We ran DFT (PBEsol) on TiV₂CrC₄ in R3m ((0001)-plane biaxial strain: +1.5%) and found that its N(E) within ~0.2 eV of EF is 0.563 states/eV per atom, its strain energy Es is 7.612 meV/atom and its half-trace of the in-plane stress tensor (compression negative) is 8.761 GPa.
We ran vdW-DF2 on an atomically thin sheet of ScGeBiTe₄ (strained +1.5% along both in-plane axes) (remark: doubtful) and found that its electron affinity is 5.42 eV.
We ran r2SCAN meta-GGA on MnFe₁₁Ir₄ in Pm3̄m ((001)-plane biaxial strain: -0.8%) and found that its calculated density is 11.68 g/cc, its mean nearest-neighbor separation is 2.538 Å, its d_min(Ir–first shell) is 2.525 Å, its maximum first-shell bond length around iridium is 2.562 Å and its ε⊥ (normal to the (001) plane) is 1.041 %.
We ran PET-OMAD-S (machine-learned potential) on Sc₃Hf₂N₄ in R3̄m and found that its ΔHf is -1.88 eV/atom.
When Sc₂Te₃ in R3̄c is calculated with MACE-MPA-0 (machine-learned potential), the lowest zone-center optical phonon frequency (negative if imaginary) is 51.78 cm⁻¹.
We ran DFT-LDA on HgInTeI in P3m1 ((0001)-plane biaxial strain: +0.8%) and found that its strain energy Es is 0.576 meV/atom and its half-trace of the in-plane stress tensor (compression negative) is 0.345 GPa.
We ran SevenNet-l3i5 (machine-learned potential) on Cd₂AlO₄ in I4/mmm and found that its VRH shear modulus G is 49.30 GPa, its aggregate Young's modulus Y (VRH) is 133.6 GPa, its elastic constant C11 is 197.1 GPa, its elastic constant C12 is 108.8 GPa, its elastic constant C13 is 138.6 GPa and its elastic constant C33 is 246.8 GPa.
When In5N2As2Sb in R3m (+1% uniaxial strain along [0001]) is calculated with r2SCAN meta-GGA, the cell parameter a is 4.023 Å, the c lattice constant is 51.73 Å, the calculated density is 6.002 g/cc, the mean nearest-neighbor separation is 2.384 Å, the d_min(Sb–first shell) is 2.762 Å and the maximum first-shell bond length around antimony is 2.855 Å.
We ran r2SCAN meta-GGA on Ba₂BiVN₄ in P4mm and found that its calculated density is 6.795 g/cc, its mean nearest-neighbor separation is 2.224 Å, its cell parameter a is 4.063 Å, its c lattice constant is 8.744 Å and its average distance from the Bi site to the atoms in its nearest-neighbour shell is 2.279 Å.
In experiments on GeP (C2/m), the volume is 20.75 Å³/atom (90 K, diffraction). When GeP in P-3m1 is calculated with rev-vdW-DF2, the mean atomic volume is 20.4 Å³ per atom.
We ran r2SCAN meta-GGA on PbF4 in C2/c and found that its average electron effective mass is 0.47 mₑ.
When orthorhombic CaVO₃ in Pnma is calculated with HSEsol, the N(E) within ~0.4 eV of EF is 0.278 states/eV per atom.
When La3MnFeSb3O14 in R-3m is calculated with HSE06 hybrid DFT, the highest spin moment of any atom is 4.583 μB.
When Mg₂Pb₃S₃Se₂ in Imm2 is calculated with vdW-DF2, the calculated Eg^dir is 0.985 eV.
When Rb2Na2Pb4SbAs3 in Cm is calculated with r2SCAN meta-GGA (remark: doubtful), the average electron effective mass is 0.27 mₑ.
We ran r2SCAN+rVV10 on In₃B₅N₅As₃ in P3m1 and found that its ΔHf is 0.38 eV/atom.
When TlHBr₂ in I4/mcm is calculated with TASK, the hole conductivity effective mass (directional harmonic mean) is 0.734 mₑ.
When Sc₄Ir₃RhPt₄Zn₄ in P4̄3m is calculated with r2SCAN meta-GGA, the N(E) within ~0.4 eV of EF is 0.352 states/eV per atom.
When delta-Al3Ni2 in P-3m1 is calculated with PBEsol+DMFT, the largest persistent d-electron local moment in the paramagnet is 0.028 μB, the largest unscreened (instantaneous) d-shell local moment is 0.939 μB and the mass enhancement factor is 1.100.
When Mo₂RhPt in Cmmm ([100], [010] shear strain component = +4.5%) is calculated with SevenNet-l3i5 (machine-learned potential), the strain energy Es is 12.40 meV/atom and the σ_shear is 5.782 GPa.
We ran r2SCAN meta-GGA on Pt₃CuNiAl₃ in I4mm and found that its mean atomic volume is 14.0 Å³ per atom.
When Fe₅Ge in P3̄m1 is calculated with DFT (PBEsol), the magnetic moment is 1.65 Bohr magnetons per atom.
When BaAg₂CuF₈ in I4̄ is calculated with DFT (PBEsol), the N(E) within ~0.4 eV of EF is 0.292 states/eV per atom, the spin polarization P close to the Fermi level is 34.80 % and the highest spin moment of any atom is 0.497 μB.
In experiments on CsCN (Pm-3m), the formation enthalpy is -121 kJ/mol (298.15 K). We ran PET-OMat-S (machine-learned potential) on CsCN in R3m and found that its ΔHf is -0.33 eV/atom.